DFT results

According to DFT (LDA), In substituting for Zn in Cd3ZnS3Se in Cm (1 in 4) has a theoretical widest gap near the Fermi level of 0.458 eV and a theoretical gap between filled and empty levels of 0.000 eV. At the DFT (LDA) level, ZnN6 in P1 shows a theoretical widest gap near the Fermi level of 3.760 eV and a theoretical gap between filled and empty levels of 3.760 eV. According to AM05, neutral H_i in MgCdSSe in No. 156 (48-atom supercell) (remark: doubtful: the moment doesn't fit the electron count, so bands are partly filled on this k-mesh) has a theoretical widest gap near the Fermi level of 1.304 eV and a theoretical gap between filled and empty levels of 0.000 eV. According to hybrid DFT (HSE06), I_Te (site 2 of 3) in Cd6SeTe5 in No. 5 (1 out of 15) has a theoretical widest gap near the Fermi level of 0.848 eV and a theoretical gap between filled and empty levels of 0.000 eV. According to HSE06+D3, Be2Cl3I in No. 8 has a theoretical widest gap near the Fermi level of 6.563 eV and a theoretical gap between filled and empty levels of 6.563 eV. When undoped YInO3 (P63cm) is measured, the band gap is 3.8 eV (powder, diffuse reflectance edge). At the DD-PBE0 level, Ti substituting for In in YInO3 in Pnma (1 in 8) shows a theoretical widest gap near the Fermi level of 2.800 eV, a theoretical gap between filled and empty levels of 2.370 eV, a net spin moment of the cell of 1 μB and a largest spin moment on one atom of 0.742 μB. Experiment gives undoped Al0.25Ga0.25In0.5P (alloy, F-43m) a band gap of 2.25 eV (disordered alloy, at direct-indirect crossover composition). According to r²SCAN+D3(BJ), neutral Al_In (site 1 of 2) in In2GaAlP4 in No. 156 (32-atom supercell) has a theoretical widest gap near the Fermi level of 1.295 eV and a theoretical gap between filled and empty levels of 1.295 eV. Measurements on Cu3V2O8 (P-1) find a band gap of 2.18 eV (powder, diffuse reflectance). At the B3LYP level, alpha-copper(II) orthovanadate in No. 2 shows a theoretical widest gap near the Fermi level of 2.778 eV, a theoretical gap between filled and empty levels of 2.778 eV and a largest spin moment on one atom of 0.738 μB. At the hybrid DFT (HSE06) level, neutral Ge_Sn in SnGe10Si in No. 156 (48-atom supercell) shows a theoretical widest gap near the Fermi level of 0.267 eV and a theoretical gap between filled and empty levels of 0.267 eV. At the r²SCAN+SOC level, barium lutetium tantalate in No. 225 shows a theoretical widest gap near the Fermi level of 3.733 eV and a theoretical gap between filled and empty levels of 3.733 eV. At the hybrid DFT (HSE06) level, Au_Hg in Mg3HgSe4 in No. 31 (1 out of 4) shows a theoretical widest gap near the Fermi level of 1.504 eV, a theoretical gap between filled and empty levels of 0.699 eV, a net spin moment of the cell of 1 μB and a largest spin moment on one atom of 0.280 μB. According to RS-DDH, H_O in magnesium aluminate in No. 141 (1 out of 16) has a theoretical widest gap near the Fermi level of 4.827 eV, a theoretical gap between filled and empty levels of 2.888 eV, a net spin moment of the cell of 1 μB and a largest spin moment on one atom of 0.133 μB.